{"compound": "Pd4InGa3Sn4", "space_group": "P-43m", "method": "DFT-PBEsol", "DOS within ~0.4 eV of EF [states/eV per atom]": 0.363, "frequency of the highest optical mode at Γ in the computed cell [cm-1]": 192.5, "enthalpy of mixing ΔH_mix from the F-43m end members PdInSn and PdGaSn [meV per atom]": 6.300}
{"compound": "Fe2 Na1 Se4 Tl1", "space_group": "C2", "method": "DFT-PBEsol", "compression modulus [GPa]": 27}
{"compound": "CaPb3F8", "space_group": "Pm-3m", "method": "optPBE-vdW", "me* [mₑ]": 2.15}
{"compound": "C2 Ta2 Ti1", "space_group": "Immm", "method": "SCAN+rVV10", "DOS within ~0.2 eV of EF [states/eV per atom]": 0.426}
{"compound": "Ca2 Ga2 Sr1 Zn2", "space_group": "R-3m", "method": "DFT-PBEsol", "compression modulus [GPa]": 35}
{"compound": "ordered Sn0.25Si0.75", "space_group": "P3m1", "method": "DFT-PBEsol", "volume per atom [Å^3/atom]": 23}
{"compound": "Cu1 In1 O3 Se1 Sr2", "space_group": "P4/nmm", "system": "on the lattice of Sr2CuInO3S", "method": "GW (G₀W₀@r2SCAN)", "computed Eg (direct) [eV]": 1.738, "experiment": "unstrained Cu1 In1 O3 Se1 Sr2 (P4/nmm): band gap = 1.88 eV (powder, diffuse reflectance)"}
{"compound": "Sr2PbSnO6", "space_group": "P21/c", "system": "at 12 GPa", "method": "MACE-MPA-0 (machine-learned potential)", "remark": "without LO-TO splitting", "ω_max(Γ) [cm-1]": 722}
{"compound": "Nb1 Ta4 V2", "space_group": "Cmmm", "method": "DFT-PBEsol", "longitudinal wave speed cL in a polycrystal [km s⁻¹]": 4.664, "polycrystalline shear wave velocity [km s⁻¹]": 2.204, "θD^el [K]": 289.8}
{"compound": "L12 Pt3Mg", "method": "r2SCAN+rVV10", "computed bandgap [eV]": 0.0}
{"compound": "CaF2-type platinum dialuminide", "system": "-3.6% uniaxial strain along [001]", "method": "HSE12s", "computed bandgap [eV]": 0.0, "experiment": "unstrained PtAl2 (Fm-3m): band gap = 0 eV (a metal, no gap)"}
{"compound": "Au1 Ni1 Pt8", "space_group": "P4/m", "method": "DFT-HSE06", "remark": "doubtful", "magnetic moment [μB per atom]": 0.5}